{"formula": "trigonal Nb3Ge2Sn", "sg": "P3m1", "xc": "PBEsol", "remark": "without LO-TO splitting", "top optical phonon [cm⁻¹]": 254}
{"formula": "Rb2PdF3Br", "sg": "Amm2", "xc": "LDA", "remark": "doubtful: it includes the strain energy of another functional's geometry", "energy of formation [eV per atom]": -2.06}
{"formula": "tetragonal ordered CuIn0.5Al0.5Se2", "sg": "I-4", "case": "biaxial ε∥ = -0.75%, (001) plane", "xc": "HSE06", "lowest optical phonon at the zone centre (negative if imaginary) [cm⁻¹]": 59.74}
{"formula": "CaCu2SiS4", "sg": "I-42m", "case": "-0.8% uniaxial strain along [100]", "xc": "r2SCAN", "remark": "without LO-TO splitting", "top optical phonon [cm⁻¹]": 515}
{"formula": "cubic ordered Zr0.5Ti0.5Zn2", "sg": "F-43m", "case": "biaxial ε∥ = +0.75%, (001) plane", "xc": "r2SCAN", "lowest optical phonon at the zone centre (negative if imaginary) [cm⁻¹]": 108.4}
{"formula": "NaLaVO4", "sg": "P4/nmm", "case": "-0.75% uniaxial strain along [001]", "xc": "HSE12", "remark": "not the ground state", "calculated band gap [eV]": 3.28}
{"formula": "hexagonal LiSnP", "sg": "P63mc", "xc": "LDA", "remark": "doubtful: it includes the strain energy of another functional's geometry", "energy of formation [eV per atom]": -0.16}
{"formula": "Y4Rh3Pd", "sg": "P4/mmm", "xc": "r2SCAN", "lattice constant a [Å]": 4.830, "lattice constant c [Å]": 6.958, "density [g/cm³]": 7.885, "mean distance to the nearest neighbour [Å]": 2.970}
{"formula": "rhombohedral ordered Sr0.5Ca1.5Ag3Al", "sg": "R3m", "xc": "r2SCAN", "density [g/cm³]": 5.708, "mean distance to the nearest neighbour [Å]": 2.946, "lattice constant a [Å]": 5.822, "lattice constant c [Å]": 27.03, "mean distance from the Al site to its 6 nearest neighbours [Å]": 2.810}
{"formula": "orthorhombic BeCd3S2Te2", "sg": "Fmm2", "xc": "PBEsol", "remark": "without LO-TO splitting", "top optical phonon [cm⁻¹]": 493}
{"formula": "tetragonal ordered CsLiSe0.5Te0.5", "sg": "P4mm", "xc": "PBEsol", "energy of formation [eV per atom]": -1.13}
{"formula": "In2S3", "sg": "C2/m", "measured": "In2S3 (R-3c): volume = 21.83 Å³/atom (diffraction)", "xc": "PBEsol", "volume [Å³ per atom]": 22.8}
{"formula": "SnSi5", "sg": "P3m1", "xc": "r2SCAN", "volume [Å³ per atom]": 22.3}
{"formula": "orthorhombic ordered Ba0.25Ca0.75S", "sg": "Cmmm", "xc": "PBEsol", "remark": "doubtful", "mean electron mass [electron masses]": 0.42}
{"formula": "rhombohedral Al5As2Bi3", "sg": "R3m", "case": "cell parameters taken from Al5As2Sb3", "xc": "evGW@r2SCAN", "calculated band gap [eV]": 0.88}
{"formula": "tetragonal AuBiW2O8", "sg": "I-4", "xc": "PBEsol", "remark": "doubtful: two programs disagree under PBEsol", "mean electron mass [electron masses]": 0.96}